Simulation summary

Within PET-OMAD-S+D3(BJ) (machine-learned potential), Zn2Pb3Te5 in #119 (on the lattice of Zn2Hg3Te5) (remark: without LO-TO splitting) is found to have a highest zone-center phonon frequency of 253 cm-1. Within GGA-PBEsol, ordered In0.2Ga0.8P0.2As0.8 in #160 is found to have a lowest optical phonon at the zone centre (negative if imaginary) of 37.58 cm⁻¹. Within GGA-PBEsol, LaIn in #63 (remark: without LO-TO splitting) is found to have a highest zone-center phonon frequency of 152 cm-1. Within HSE, In4Pd4BiSb3 in #215 is found to have a lowest optical phonon at the zone centre (negative if imaginary) of 57.48 cm⁻¹. Within AM05, Pb5C4Ge in #119 is found to have a volume of 21.6 Å³/atom. ordered LiTa0.5Nb0.5O3 in #38 (+1% biaxial strain in the (001) plane) was studied in r²SCAN (remark: without LO-TO splitting), where its highest zone-center phonon frequency equals 887 cm-1. Within GGA-PBEsol, Hf2TiTaN in #123 is found to have a bulk modulus of 182 GPa. ordered Cs0.25K0.75Cl in #65 was studied in HISS+SOC, where its volume equals 34.3 Å³/atom. Within PET-OMAD-S+D3(BJ) (machine-learned potential), Mg3Hg3S4Se2 in #156 is found to have an elastic constant C44 of 12.17 GPa, a Poisson's ratio (Hill average) of 0.395, a longitudinal speed of sound in a polycrystal of 3.692 km/s, a transverse speed of sound in a polycrystal of 1.539 km/s and an elastic Debye temperature of 179.2 K. Ba2BiNbO6 in #148 (+1% biaxial strain in the (0001) plane) was studied in r²SCAN, where its strain normal to the (0001) plane equals -0.931 %. Within HSE, ordered Cs0.5Rb0.5AlS2 in #5 (remark: doubtful: it includes the strain energy of another functional's geometry) is found to have an energy of mixing from RbAlS2 and CsAlS2 in the C2/c structure of 2.965 meV/atom. Experiment gives unstrained MoB (I41/amd) a volume of 10.23 Å³/atom (diffraction). Within GGA-PBEsol, tetragonal MoB (+0.8% biaxial strain in the (100) plane) is found to have a volume of 10.3 Å³/atom. ordered Cs0.5K0.5MgAs in #99 was studied in r²SCAN, where its volume equals 29.5 Å³/atom. In3NPAs in #8 was studied in PET-MAD-S 1.6 (machine-learned potential), where its volume equals 22.6 Å³/atom. ordered SbTeI0.75Cl0.25 in #8 was studied in rVV10, where its calculated smallest direct gap equals 0.463 eV. Within r²SCAN, Ti3Mg2 in R-3m is found to have a volume of 18.9 Å³/atom. Within SevenNet-l3i5 (machine-learned potential), TaMoRu4Pt2 in #139 is found to have a volume of 15.0 Å³/atom. Within optPBE-vdW, LaTi2CoIr in #63 is found to have a formation energy of -0.58 eV/atom. Within r²SCAN, Ga2S2Te in #9 (remark: without LO-TO splitting) is found to have a highest zone-center phonon frequency of 387 cm-1. Within DFT-LDA, H2Pb2Se2BrCl in Cm is found to have a calculated band gap of 1.60 eV. ScSbO3 in #12 was studied in DD-r2SCANH, where its calculated band gap equals 3.85 eV. Within GGA-PBEsol, Sr2LaRu3O9 in #164 is found to have a net magnetic moment of 0.27 μB/atom. Within HSE, Si3C in #164 (+3% uniaxial strain along [11-20]) (remark: without LO-TO splitting) is found to have a highest zone-center phonon frequency of 772 cm-1. Ti4ZrRh in #123 (on the lattice of Hf4ZrRh) was studied in r²SCAN, where its calculated band gap equals 0.00 eV. Within r²SCAN, InVO4 in Cmcm (+1.5% biaxial strain in the (100) plane, other dimensions held) is found to have an energy relative to the unstrained cell of 3.151 meV/atom and a mean in-plane stress, positive in tension of 2.421 GPa. Within SevenNet-0 (machine-learned potential), MnCuAl in P4/nmm is found to have a formation energy of -0.23 eV/atom. Within HSE12s, cubic double perovskite Sr2MnTeO6 (remark: not the ground state; doubtful) is found to have a hole mass (harmonic mean over directions) of 0.682 m_e. RuRh2Pt in P4/mmm was studied in r²SCAN, where its resistivity from phonons at 300 K (in the basal plane) equals 7.685 μΩ cm, its resistivity from phonons at 300 K (along c) equals 10.43 μΩ cm, its electron-phonon coupling constant λ equals 0.449 and its electrons' mean free path at 300 K equals 7.325 nm. Within DFT-LDA, ZnAl2Se4 in #111 (-0.75% uniaxial strain along [110]) is found to have an energy relative to the unstrained cell of 0.378 meV/atom and a uniaxial stress, positive in tension of -0.712 GPa. Mg2PN3 in Cmc21 (+1% biaxial strain in the (100) plane) was studied in r²SCAN, where its lowest optical phonon at the zone centre (negative if imaginary) equals 238.1 cm⁻¹, its mean lattice thermal conductivity at 300 K equals 26.85 W/(m K) and its mean lattice thermal conductivity at 300 K with a single isotope of each element equals 27.52 W/(m K). In the lab, Lu2V2O7 (Fd-3m) shows a net moment of 0.176 μB/atom (at 5 K, by magnetisation measurements, on a polycrystal). pyrochlore Lu2V2O7 in #227 (at 9 GPa) was studied in r2SCAN-L, where its net magnetic moment equals 0.18 μB/atom. CaCr2As2 in P-3m1 was studied in GGA-PBEsol (remark: not the ground state), where its formation energy equals -0.27 eV/atom.